Calculated properties

1. MnO3 [Pm-3m], no spin: r2SCAN+U volume 11.1 Å³ per atom
2. BaAlF5 [P212121]: DD-r2SCANH with spin-orbit coupling calculated band gap 13.54 eV
3. SrMnFe3As3 [P4/nmm]: PBE net moment 0.00 μB per atom
4. double perovskite La2NiMnO6 [P21/c]: HSE06 net moment 0.50 μB per atom [experiment: saturation moment per atom = 0.439 μB (polycrystal, 5 K, magnetization up to 5 T)]
5. BaLaCu4O8 [Cmmm]: r2SCAN density 5.45 g/cm³, energy above competing phases 44 meV/atom, cohesive energy 4.77 eV/atom, states at Fermi level 0.34 per eV per atom
6. pyrite-type PbO2 [Pa-3]: PBE shear modulus 53 GPa, Young's modulus 141 GPa
7. Ca3LaSbTe3 [Pmma]: r2SCAN volume 33.5 Å³ per atom
8. VSbO4 [P-421m]: HSE06 calculated least direct gap 2.23 eV
9. HgCd2I6 [I-42m]: PBE density 3.64 g/cm³, energy above competing phases 3 meV/atom, cohesive energy 1.58 eV/atom
10. SrAlSbTe4 [C2/m]: r2SCAN energy of formation -0.79 eV per atom
11. MnPdCl6 [R-3]: PBE+U net moment 0.00 μB per atom
12. Be2PN3 [Cc]: r2SCAN calculated least direct gap 5.45 eV
13. β-NiGa: r2SCAN+rVV10 energy of formation -0.38 eV per atom [experiment: formation enthalpy = -91 kJ/mol (B2)]
14. Li6SrON2 [R3m]: an optimally tuned hybrid with spin-orbit coupling calculated band gap 3.25 eV
15. Ti6SnSb [Pm-3]: PBE shear modulus 28 GPa, Young's modulus 79 GPa
16. BaYFe4O8 [P1]: r2SCAN+U (remark: the magnetic order is undecided) largest atomic moment 3.69 μB, magnetisation 0.00 T, lead of parallel spins over the best other order -207 meV per magnetic atom
17. Mn3N4 [Fd-3m]: r2SCAN energy of formation -0.35 eV per atom
18. LiCo2P3O10 [P21/m]: r2SCAN+U largest atomic moment 2.64 μB, magnetisation 0.00 T, lead of parallel spins over the best other order -2 meV per magnetic atom
19. Ba2TaBN4 [I-4]: r2SCAN volume 15.2 Å³ per atom
20. CaNiPt3O8 [R-3m]: r2SCAN+U calculated least direct gap 2.25 eV
21. CsMn2(PO4)2 [I-4]: r2SCAN energy of formation -2.29 eV per atom
22. full-Heusler ScPt2Sn: PBE energy of formation -0.88 eV per atom
23. vacancy-ordered double perovskite Rb2PtBr6: r2SCAN+rVV10 net moment 0.00 μB per atom
24. BiSb2O4Cl [P4/mmm]: r2SCAN+rVV10 density 7.11 g/cm³, energy above competing phases 99 meV/atom, cohesive energy 3.98 eV/atom
25. rock-salt InAs [Fm-3m]: PBE volume 23.8 Å³ per atom [experiment: InAs (F-43m): volume = 27.79 Å³/atom (diffraction)]
26. Tl2CuNiFeS4 [P4222]: HSE06+D3 volume 22.0 Å³ per atom
27. Li6Dy4S9 [R3m]: r2SCAN volume 19.9 Å³ per atom
28. Li2FeO3 [C2/m], double counting: following, kelvin: 600: PBEsol+DMFT at 600 K, paramagnetic gap of the paramagnet by DMFT 0.7 eV, paramagnet's largest lasting local moment along one axis by DMFT 3.8 μB, largest instantaneous local moment along one axis by DMFT 3.92 μB
29. Ca13Ni6 [Im-3]: r2SCAN calculated band gap 0.00 eV
30. LiCaInF6 [P-31c]: r2SCAN volume 13.2 Å³ per atom
31. Na2PbO3 [C2/m]: r2SCAN shear modulus 48.7 GPa, Young's modulus 121 GPa
32. KSn2Cl5 [P21/c]: HSEsol calculated band gap 3.94 eV